| compound | space group | case | functional | B_0 [GPa] | experiment |
|---|---|---|---|---|---|
| NaIn5Se8 | F-43m | - | r²SCAN+rVV10 | 54 | - |
| half-Heusler MgPdSb | F-43m | - | r²SCAN | 91 | - |
| cubic cesium strontium chloride | Pm-3m | NSP calculation | r²SCAN | 23 | - |
| Ag2CdSnSe4 | Pmn21 | - | r²SCAN+rVV10 | 50 | - |
| ScZr6In | P-6m2 | - | r²SCAN | 91 | - |
| Bi2AcO4Cl | P4/mmm | - | r²SCAN+rVV10 | 72 | - |
| CuTaS3 | Pnma | - | r²SCAN | 24 | - |
| Re7Os2B3 | P-6m2 | - | r²SCAN | 386 | - |
| ScTaVB6 | P6mm | - | r²SCAN | 262 | - |
| RbRuOF4 | P21/m | - | r²SCAN+rVV10 | 25 | - |
| antifluorite magnesium plumbide | - | - | r²SCAN+rVV10 | 43 | bulk modulus 38.6 GPa (Voigt average from measured stiffnesses) |
| Sr2Gd3Mg4 | I4/mmm | - | PBE | 26 | - |
| Tl2S (thallium(I) sulfide) | R-3m | - | r²SCAN+rVV10 | 21 | - |
| Ca2MgGe2 | P4/mbm | - | PBE | 46 | - |
| ScTiCo2 | Fm-3m | - | r²SCAN | 129 | - |
| KLiIr2Te4 | P-3m1 | - | r²SCAN | 53 | - |
| Rb2HgS2 | C2/m | - | r²SCAN+rVV10 | 16 | - |
| KVMoO6 | P21 | - | r²SCAN+rVV10 | 57 | - |
| γ-zirconium monohydride | - | - | PBE | 115 | - |
| ZrMo2O8 (zirconium molybdate) | P-3m1 | - | r²SCAN | 29 | ZrMo2O8 (α, P-31c): bulk modulus 17 GPa |
| Cr2N (dichromium nitride) | P-31m | - | r²SCAN | 157 | bulk modulus 275 GPa |
| LaHgGa | P63mc | - | r²SCAN | 67 | - |
| Li2WO4-IV | C2/c | - | r²SCAN | 79 | - |
| Pb8BeMn8O11(BO3)7 | P1 | - | r²SCAN+U | 72 | - |
| Pd6CuZn2Tl | P4/nmm | - | r²SCAN | 156 | - |
| Tl2AlF5 | P4/mmm | - | r²SCAN+rVV10 | 37 | - |
| Y6CoTe2 | Amm2 | NSP calculation | r²SCAN | 60 | - |
| Ta2FePtSn2 | P-4m2 | - | r²SCAN | 181 | - |
| scheelite-type scandium vanadate | I41/a | - | r²SCAN | 174 | ScVO4 (zircon, I41/amd): bulk modulus 178 GPa (300 K, high-pressure powder XRD) |
| AcNi2Sn2 | C2/m | - | r²SCAN | 86 | - |
| sulvanite-type copper tantalum sulfide | - | - | r²SCAN | 42 | - |
| Na2LiBe3As3 | P3m1 | - | r²SCAN+rVV10 | 50 | - |